## hexagonal Y₂ScNi₃Si₃ (P6̄m2)
r²SCAN results
volume: 16.8 A^3/atom

## InAlSn (P3)
r²SCAN results
volume: 26.7 A^3/atom

## Zn2TiTe4 (P21/m)
r2SCAN+rVV10 results
volume: 27.7 A^3/atom

## monoclinic Cs₃FeI₄F (Cm)
r2SCAN+U results
volume: 45.0 A^3/atom

## cubic YMo₃O₆ (Ia3̄)
r2SCAN+U results
volume: 13.0 A^3/atom

## monoclinic Ta₂MoO₇ (P2₁/c)
r²SCAN results
volume: 11.7 A^3/atom

## Fe3TiN4 (I-42m)
PBEsol results
volume: 9.7 A^3/atom

## orthorhombic CaIrGe₂ (Cmcm)
BEEF-vdW results
volume: 19.7 A^3/atom

## tetragonal Sc₂TiSi (P4₂/n)
r²SCAN results
volume: 19.9 A^3/atom

## PdIn2SiSe6 (P2/c)
r2SCAN+rVV10 results
volume: 25.8 A^3/atom

## orthorhombic In₂SnO₅ (Pbcn)
r2SCAN+rVV10 results
volume: 12.7 A^3/atom

## tetragonal W₅AuBi (P4mm)
r²SCAN results
volume: 18.6 A^3/atom

## cubic Co₂Pd₆B (Fm3̄m)
r²SCAN results
volume: 13.9 A^3/atom

## monoclinic ZnBe₂Se₃ (C2)
r2SCAN+rVV10 results
volume: 18.7 A^3/atom

## trigonal Ta₂VBi (P3̄m1)
r2SCAN+rVV10 results
volume: 20.6 A^3/atom

## orthorhombic AgCuMn₂Cr₂O₈ (Imm2)
r2SCAN+U results
volume: 10.8 A^3/atom

## rhombohedral RhO (R3̄m)
r²SCAN results
volume: 11.7 A^3/atom

## orthorhombic GeTeSe (I2₁2₁2₁)
r2SCAN+rVV10 results
volume: 30.7 A^3/atom

## Ta2VN4 (I-4m2)
r²SCAN results
volume: 10.1 A^3/atom

## C26H26O2N10S14 (P-1)
HSE06+D3 results
volume: 12.2 A^3/atom

## Cr2InC (P63/mmc)
r²SCAN results
volume: 13.6 A^3/atom

## triclinic Hg₂OS (P1)
r2SCAN+rVV10 results
volume: 20.8 A^3/atom

## hcp Fe
r²SCAN results
volume: 12.2 A^3/atom
experimental value: Fe (Im-3m): volume = 11.77 Å³/atom (300 K, diffraction)

## monoclinic Ga₂HfO₃ (P2₁/c)
r²SCAN results
volume: 13.5 A^3/atom